Benchmark for olivine Co2SiO4

Néel temperature
- calculated, r2SCAN+U: 34 K
- expt.: -224 °C, or 49 K
- expt.: 49.8 K (olivine, heat capacity)
- expt.: 50 K (olivine, approximate, neutron powder diffraction)

Bulk modulus
- calculated, r2SCAN+rVV10: 157 GPa
- calculated, HSE: 146 GPa
- calculated, r2SCAN+D4: 154 GPa
- calculated, r2SCAN0: 158 GPa
- calculated, DFT-LDA: 168 GPa
- calculated, r²SCAN: 152 GPa
- calculated, r2SCAN+U: 148 GPa
- calculated, B3LYP: 138 GPa
- calculated, PBE0: 147 GPa
- calculated, HSEsol: 159 GPa
- calculated, r2SCANh: 155 GPa
- calculated, GGA-PBEsol: 148 GPa
- calculated, PBE+U: 129 GPa
- calculated, PBEsol, Reuss's bound, as under hydrostatic pressure: 142 GPa
- expt.: 148.2 GPa (ultrasonic resonance)
- expt.: 150.2 GPa (olivine)

Debye temperature
- calculated, HSE: 560 K
- calculated, r2SCAN+U: 551 K
- calculated, HSEsol: 579 K
- calculated, r2SCANh: 569 K
- calculated, r²SCAN: 551 K
- calculated, PBE0: 563 K
- calculated, PBE+U: 500 K
- calculated, B3LYP: 518 K
- calculated, DFT-LDA: 515 K
- calculated, r2SCAN+D4: 547 K
- calculated, r2SCAN0: 567 K
- calculated, r2SCAN+rVV10: 554 K
- calculated, GGA-PBEsol: 508 K
- expt.: 551 K (300 K, from elastic constants, derived from measured elastic moduli at T)
- expt.: 548 K (single crystal, from elastic constants, mean sound speed from measured single-crystal elastic constants)

Poisson's ratio
- calculated, r2SCAN+D4: 0.323
- calculated, r2SCAN0: 0.317
- calculated, GGA-PBEsol: 0.337
- calculated, B3LYP: 0.326
- calculated, DFT-LDA: 0.349
- calculated, r2SCANh: 0.312
- calculated, r2SCAN+U: 0.311
- calculated, PBE+U: 0.324
- calculated, r2SCAN+rVV10: 0.321
- calculated, HSE: 0.308
- calculated, HSEsol: 0.31
- calculated, PBE0: 0.307
- calculated, r²SCAN: 0.318
- expt.: 0.316 (olivine, single crystal, 298 K, Hill average of single-crystal constants, resonance)
- expt.: 0.317 (300 K, isotropic, derived from measured elastic moduli)

Longitudinal speed of sound
- calculated, PBE+U: 6.59 km/s
- calculated, r²SCAN: 7.02 km/s
- calculated, DFT-LDA: 6.82 km/s
- calculated, GGA-PBEsol: 6.64 km/s
- calculated, r2SCAN+rVV10: 7.08 km/s
- calculated, r2SCAN+D4: 7.02 km/s
- calculated, r2SCAN+U: 7.01 km/s
- expt.: 7.004 km/s (olivine, single crystal, 298 K, Hill average of single-crystal constants, resonance)

Transverse speed of sound
- calculated, DFT-LDA: 3.28 km/s
- calculated, r2SCAN+D4: 3.59 km/s
- calculated, PBE+U: 3.36 km/s
- calculated, r2SCAN+U: 3.63 km/s
- calculated, GGA-PBEsol: 3.29 km/s
- calculated, r2SCAN+rVV10: 3.64 km/s
- calculated, r²SCAN: 3.63 km/s
- expt.: 3.63 km/s (olivine, 298 K, Hill average from measured single-crystal elastic constants, resonance)
- expt.: 3.621 km/s (300 K, isotropic average from elastic moduli)